First-principles data

crystal; space group; method; remark; result; measured
Cu2ZnGeS4; Pc; r2SCAN+rVV10; -; magnetic moment 0.00 μB/atom; -
BaRh2P2; I4/mmm; PBEsol; -; "phonon-limited resistivity at 300 K along the best direction 29.98 μΩ cm; ratio of the highest to the lowest resistivity by direction 1.23; phonon-limited resistivity at 77 K by Ziman's formula 4.78 μΩ cm; rise of the phonon-limited resistivity with temperature at 300 K 0.37 % per K; Drude lifetime of the electrons at 300 K 8.3 fs; plasma energy in PBEsol 4.30 eV"; -
Mg3Ga2O6; C2/m; HSE06; -; volume 9.8 Å³/atom; -
La4As3Te; Cmmm; r2SCAN; -; resistivity at 300 K 26.0 μΩ cm; -
Rb5LaO4; Pmmn; r2SCAN; -; formation energy -1.76 eV/atom; -
KBaTa2O6; Fm-3m; r2SCAN; -; "mean ε2 of the transitions between bands from 800 to 2500 nm 0.1; mean absorption of a small sphere in water from 700 to 1350 nm 45.8 μm² per μm³; mean absorption of a small sphere in water from 400 to 700 nm 1.7 μm² per μm³"; -
CaAgSb; Pnma; HSE06; -; "calculated least direct gap 0.83 eV; density 5.93 g/cm³; energy above competing phases 6 meV/atom"; -
LuYSnC; P6_3mc; r2SCAN; -; formation energy -0.69 eV/atom; -
CuS2; Pnnm; PBEsol; -; "logarithmic mean energy of the phonons that couple 18.2 meV; London penetration depth without defects 46 nm; coherence length without defects 1573 nm; product of λ and the phonons' mean square energy 218 meV²"; -
MgVO(PO4)F2; Aea2; HSE06; -; calculated least direct gap 3.55 eV; -
wurtzite LiF; -; PBEsol; -; density 2.16 g/cm³; LiF (rock-salt, Fm-3m): density = 2.6 g/cm³
MgHg2TeO6; R-3; r2SCAN; -; formation energy -1.23 eV/atom; -
ScRu2Al; Fm-3m; r2SCAN; -; "logarithmic mean energy of the phonons that couple 17.4 meV; London penetration depth without defects in r2SCAN 43 nm; coherence length without defects in r2SCAN 138 nm; spread of the superconducting gap over the Fermi surface in r2SCAN 40 %; product of λ and the phonons' mean square energy in r2SCAN 227 meV²"; -
Yb2Hg; Pnma; r2SCAN; -; formation energy -0.47 eV/atom; -
NiF3; R-3; a learned potential, at 300 K with vibrations, on a structure that the potential relaxed and DFT didn't; -; volume at 300 K with vibrations by a learned potential 10.72 Å³ per atom; -
SrGa2O4; Cmcm; r2SCAN; -; formation energy -2.30 eV/atom; -
AlN; P63/mmc; HSE06; -; volume 8.4 Å³/atom; AlN (P63mc): volume = 10.43 Å³/atom (diffraction)
LiZn4N3; P3m1; HSE06; -; calculated least direct gap 0.72 eV; -
LiIr2Zn; Fm-3m; r2SCAN; -; formation energy -0.01 eV/atom; -
PbLa2S4; I-42d; r2SCAN+rVV10; without LO-TO splitting; highest zone-center phonon 282 cm-1; -
GeSi2O6; C2; r2SCAN; -; "electronic permittivity 2.54; lowest optical vibration at Γ 128 cm⁻¹; highest vibration at Γ, with the longitudinal shift 1198 cm⁻¹; mean frequency of the polar vibrations 379 cm⁻¹"; -
Li2CeN2; P-3m1; the Bethe-Salpeter equation (on r2SCAN's bands); -; "binding energy of the lowest singlet exciton by the Bethe-Salpeter equation 0.308 eV; height of the first bright exciton above the lowest singlet 86 meV; total oscillator strength of the first bright exciton 0.25 per nm³; best-polarised oscillator strength of the first bright exciton 0.8 per nm³; height of the lowest singlet exciton above the lowest triplet 201.2 meV"; -
CaAl2Si2O8; P-3c1; PBE0; -; formation energy -3.13 eV/atom; CaAl2Si2O8 (anorthite, P-1): formation enthalpy = -4227.8 kJ/mol (298 K, calorimetry)
YRuRhB2; Fdd2; PBE; -; spin polarisation of the current, negative for the minority spin 0.0 %; -